[DFT-PBEsol] PtCo3GeS2 (R-3m): enthalpy of formation = -0.13 eV atom⁻¹
[DFT (LDA)] CdHgSTe (Pmm2): atomic volume = 28.9 Å^3/atom
[MACE-MPA-0 (machine-learned potential)] Na6O2BrI (P4/mmm): atomic volume = 21.1 Å^3/atom
[DFT (r2SCAN)] HfTiO4 (P-4m2), at 3 GPa: atomic volume = 10.2 Å^3/atom
[PBE+D3(BJ)] As2SeTe2 (R3m) (remark: without LO-TO splitting): highest Γ-point phonon frequency = 209 1/cm
[PBE+D3(BJ)] HfNbSn2Te8 (Cm): atomic volume = 29.4 Å^3/atom
[AM05] Pt2GeSi (P4/mmm): enthalpy of formation = -0.32 eV atom⁻¹
[GFN1-xTB (tight binding)] WMo3S3Se5 (P3m1), -3.6% biaxial strain in the (0001) plane, other dimensions held (remark: doubtful: it relaxed to a cell whose proportions differ from the given one's by over 8%): direction-averaged hole mass m_h (harmonic mean) = 0.955 m₀, energy relative to the unstrained structure = 29.25 meV/atom, average in-plane stress (σ_xx + σ_yy)/2 (tensile > 0) = -7.404 GPa
[DFT-PBE] CsCl-type ScAg: a = 3.438 Å, density ρ = 6.243 g/cm^3, average nearest-neighbour interatomic distance = 2.978 Å; vs experiment: a = 3.412 Å (diffraction)
[SevenNet-0+D3(BJ) (machine-learned potential)] In2GaAlO6 (Cm): atomic volume = 11.9 Å^3/atom
[DFT (LDA)] In2Al3SbAs4 (Cm) (remark: doubtful: it includes the strain energy of another functional's geometry): enthalpy of formation = -0.30 eV atom⁻¹
[DFT-PBE] CdZnTe2 (P-4m2), -3% biaxial strain in the (001) plane: ε_zz (z normal to the (001) plane) = 3.437 %